DFT results

1. Ga3N2P in R32: DFT-r2SCAN mean electron mass 0.25 m_e
2. Cu3Ta in P63/mmc, No. 194: EAM (force field) shear modulus (Hill average) 56.39 GPa, Young's modulus (Hill average) 153.2 GPa, elastic constant C11 269.5 GPa, elastic constant C12 153.9 GPa, elastic constant C13 111.8 GPa, elastic constant C33 327.5 GPa
3. Zr6CBi in R-3, No. 148: DFT-HSE06 calculated band gap 0.00 eV
4. Pd7Ta in I4/mmm, No. 139: PET-OMat-S (machine-learned potential) volume 15.5 Å³/atom
5. AgSbS16F6 in C2/c, No. 15, pressurized to 2 GPa: rVV10 (remark: doubtful: two programs disagree under rVV10) mean electron mass 3.36 m_e
6. BaSrNi2Sn2 in Cm, +0.75% biaxial strain in the (001) plane: DFT-r2SCAN longest distance from Ba to its first shell of neighbours 2.979 Å, strain normal to the (001) plane -0.624 %
7. GdKTe2 in R-3m, No. 166: DFT-r2SCAN volume 36.3 Å³/atom; vs experiment: volume 35.66 Å³/atom (diffraction)
8. GaNi2W in P4/mmm, No. 123: DFT-r2SCAN elastic constant C13 191.3 GPa, elastic constant C33 253.2 GPa, elastic constant C44 138.8 GPa, Poisson's ratio (Hill average) 0.326, longitudinal speed of sound in a polycrystal 5.245 km/s, transverse speed of sound in a polycrystal 2.663 km/s
9. Cd3BeMg2Te6 in P3m1, No. 156: DFT-r2SCAN mean electron mass 0.15 m_e
10. Hg4Cd2S3Se3 in Cm, No. 8: Stillinger-Weber (force field) (remark: without LO-TO splitting) top optical phonon 354 cm-1
11. strontium trisulfide in Aea2, No. 41: DFT-PBEsol volume 23.9 Å³/atom
12. PdLaSi2 in Cmcm, No. 63, (001) plane strained biaxially by +2.25%: CHGNet 0.3.0 (machine-learned potential) energy relative to the unstrained cell 5.772 meV/atom, mean in-plane stress, positive in tension 2.101 GPa
13. Sc4SbS3 in Pmm2, No. 25: HISS (remark: doubtful: the k-mesh, or the interpolation on it, may be too coarse) density of states within about 0.2 eV of the Fermi level 0.302 states/eV per atom
14. Ru3WTi2Si3 in Amm2, No. 38: DFT-r2SCAN calculated band gap 0.00 eV
15. AuNdO2 in R-3m: SevenNet-0 (machine-learned potential) (remark: without LO-TO splitting) top optical phonon 412 cm-1
16. Ga4ZnMnO8 in F-43m, No. 216, (111) plane strained biaxially by +1%: MACE-MPA-0 (machine-learned potential) energy relative to the unstrained cell 2.079 meV/atom, mean in-plane stress, positive in tension 2.974 GPa
17. CuLaF6 in R-3m, No. 166, cell parameters taken from AcCuF6: TASK calculated band gap 1.40 eV
18. Mg4Y3Sr in P4/mmm, No. 123, cell parameters taken from SrCa3Mg4: DFT-r2SCAN elastic constant C33 36.94 GPa, elastic constant C44 29.12 GPa, Poisson's ratio (Hill average) 0.209, longitudinal speed of sound in a polycrystal 4.192 km/s, transverse speed of sound in a polycrystal 2.541 km/s, elastic Debye temperature 261.4 K
19. Ni in Fm-3m: WC density of states within about 0.2 eV of the Fermi level 1.646 states/eV per atom, mean Fermi velocity 2.847 10⁵ m/s, spin polarisation near the Fermi level -79.40 %, largest spin moment on one atom 0.653 μB; vs experiment: ordered moment 0.6 μB (for Ni, reduced to saturation at 0 K)
20. SnPdGd in P-62m, No. 189: DFT-HSE06 calculated band gap 0.00 eV
21. WAu3 in P63/mmc: DFT-r2SCAN reflectance at 589 nm 52.09 %, refractive index at 589 nm 2.934, extinction coefficient at 589 nm 3.003, refractive index at 193 nm 1.355, extinction coefficient at 193 nm 2.412
22. AgCu2Ru5 in Cm: PET-OMat-S (machine-learned potential) bulk modulus 199 GPa
23. Ga4TeS3 in Pm, +1.12% shear strain between [100] and [010]: SevenNet-0+D3(BJ) (machine-learned potential) energy relative to the unstrained cell 0.185 meV/atom, shear stress 0.223 GPa
24. GaCd2AgS4 in Pmn21, No. 31, [001] axis strained uniaxially by -3.6%: DFT-r2SCAN hole mass (harmonic mean over directions) 0.546 m_e, energy relative to the unstrained cell 7.084 meV/atom, uniaxial stress, positive in tension -2.497 GPa